DFT results

Ca2LaTaO6 in Pmm2 by PBEsol => V/N 17 Å³ per atom
rock-salt yttrium antimonide in Fm-3m by PET-OMat-S (machine-learned potential) => bulk modulus K 59 GPa [observed: bulk modulus = 58 GPa]
Ir2NiCu in P-6m2, on the lattice of Co2NiCu by r2SCAN => mean density of states in a window of roughly ±0.2 eV centred on E_F 1.148 states/eV per atom, ⟨v_F⟩ 2.887 10⁵ m/s
w-boron nitride in P63mc by PET-MAD-S 1.6 (machine-learned potential) => bulk modulus K 364 GPa [observed: bulk modulus = 390 GPa (wurtzite, angle-dispersive XRD)]
BaCaRuO4 in I4mm by PBE (remark: doubtful) => average distance from the Ba site to its first coordination shell 2.502 Å
TaCrN2 in P-6m2 by PBE (remark: not the ground state) => E_form -0.7 eV/atom
Ba2OI2 in Cmmm, -1% [010] uniaxial strain by PET-MAD-S 1.6 (machine-learned potential) => V/N 35 Å³ per atom
MnNBr in Cmmm, at 6 GPa by r2SCAN => magnetization M 1.0 μB/atom
sphalerite (zinc sulfide), under biaxial strain of -0.75% in the (110) plane by Stillinger-Weber (force field) => V/N 20 Å³ per atom [observed: unstrained ZnS (F-43m): volume = 19.09 Å³/atom (diffraction)]
Sr2FeO3F in P4/nmm, under biaxial strain of +1% in the (001) plane by MACE-MPA-0 (machine-learned potential) => V/N 15 Å³ per atom [observed: unstrained Sr2FeO3F (P4/nmm): volume = 13.95 Å³/atom (diffraction)]
ordered Zr0.25Ti0.75O2 in C222, [010] axis strained by +1.5%, remaining dimensions unchanged by GFN1-xTB (tight binding) (remark: doubtful) => conduction-band effective mass 1.30 m0
ZrGePbO6 in P2 by PBEsol => E_form -1.8 eV/atom
NiFe in R-3m by r2SCAN => mean density of states in a window of roughly ±0.2 eV centred on E_F 0.929 states/eV per atom, spin polarization around the Fermi energy -70.24 %, maximum site-projected spin moment 2.857 μB [observed: NiFe (alloy, Fm-3m): ordered moment = 2.6 μB (for Fe, neutron diffuse scattering)]
ordered Sr0.5Ca0.5O in P4/mmm by r2SCAN0 => computed minimum direct band gap 5.995 eV
KPb2PBr2 in P-6m2, at p = 2 GPa by PBEsol (remark: doubtful: the gap is so narrow that the bands may be crossed or inverted) => computed minimum direct band gap 0.387 eV
CrPb2O5 in C2/m, +1.6% uniaxial strain along [100] by PBEsol => V/N 16 Å³ per atom [observed: unstrained CrPb2O5 (C2/m): volume = 16.09 Å³/atom (diffraction)]